{"compound": "Fe₆Al₃VSi₂", "space_group": "Cmmm, No. 65", "method": "DFT-HSE06", "remark": "without LO-TO splitting", "highest optical phonon frequency at Γ [cm-1]": 438}
{"compound": "ordered Cs₁.₅Rb₀.₅Te", "space_group": "P-4m2, No. 115", "system": "ε_biax = -0.75% in the (001) plane", "method": "r2SCAN+D3(BJ)", "remark": "without LO-TO splitting", "highest optical phonon frequency at Γ [cm-1]": 84}
{"compound": "ScCoIr₂B₂", "space_group": "Cccm, No. 66", "system": "ε_biax = -1% in the (010) plane", "method": "DFT-PBEsol", "remark": "without LO-TO splitting", "highest optical phonon frequency at Γ [cm-1]": 848}
{"compound": "TaIrSi", "space_group": "F-43m", "system": "-4.5% uniaxial strain along [111], other dimensions held", "method": "DFT-r2SCAN", "remark": "without LO-TO splitting", "highest optical phonon frequency at Γ [cm-1]": 338}
{"compound": "CaIrO3-type magnesium metagermanate", "system": "+2.25% [010] uniaxial strain", "method": "r2SCAN+D3(BJ)-ATM", "remark": "without LO-TO splitting", "highest optical phonon frequency at Γ [cm-1]": 759, "experiment": "unstrained MgGeO3 (R-3): highest zone-centre phonon = 722 cm⁻¹ (powder, Raman and infrared spectroscopy)"}
{"compound": "spinel zinc gallate", "space_group": "Fd-3m, No. 227", "method": "DFT-PBEsol", "remark": "without LO-TO splitting", "highest optical phonon frequency at Γ [cm-1]": 682, "experiment": "highest zone-centre phonon = 714 cm⁻¹ (Raman)"}
{"compound": "Pb₃MgGeTe₅", "space_group": "R3m, No. 160", "method": "DFT-r2SCAN", "remark": "without LO-TO splitting", "highest optical phonon frequency at Γ [cm-1]": 205}
{"compound": "Ga₂SeI₄", "space_group": "I4/mmm, No. 139", "method": "DFT-PBEsol", "remark": "without LO-TO splitting", "highest optical phonon frequency at Γ [cm-1]": 155}